DFT results

Q: What does r2SCAN+rVV10 give for smithsonite (ZnCO3) in R-3c?
A: The B0 is 142 GPa.
In the lab, it shows a bulk modulus of 124 GPa.

Task: estimate the SCAN result for rhombohedral As.
Answer: B0 38 GPa
When it is measured, the bulk modulus is 59 GPa.

Q: What does DFT-r2SCAN give for rutile MgF₂ in P4₂/mnm, #136?
A: The B0 is 108 GPa.
As measured, it has a bulk modulus of 99.57 GPa (rutile, polycrystal, 298 K, isothermal, ultrasonic pulse).

Task: estimate the DFT-HSE06 result for Li₂B₄O₇ in I4₁cd, #110.
Answer: B0 42 GPa

Task: estimate the MS2 result for Bi2MnTe4 in R-3m.
Answer: B0 22 GPa

Task: estimate the HSEsol result for alpha-BeH₂.
Answer: B0 29 GPa

Task: estimate the MS2 result for Be4Si2O7(OH)2 in Cmc21.
Answer: B0 74 GPa
In the lab, Be4Si2O7(OH)2 (Cmc21) shows a bulk modulus of 70 GPa (bertrandite, single crystal, isothermal, static compression).

Q: What does HSE06+D3 give for clinopyroxene CaMgSi₂O₆?
A: The B0 is 122 GPa.
As measured, CaMgSi2O6 (C2/c) has a bulk modulus of 114.6 GPa (diopside, 298 K, adiabatic).

Task: estimate the HSEsol result for rock-salt KBr in Fm-3m, #225.
Answer: B0 16 GPa
Experiment gives it a bulk modulus of 15.4 GPa (adiabatic).

Q: What does AM05 give for fluorite-type AuIn₂?
A: The B0 is 66 GPa.

Task: estimate the DFT-r2SCAN result for FeOCl in Pmmn, #59.
Answer: B0 33 GPa
Experimentally, it has a bulk modulus of 45 GPa (FeOCl type, 6 K, XRD equation of state).

Task: estimate the BLYP result for RTP (RbTiO(PO₄)).
Answer: B0 73 GPa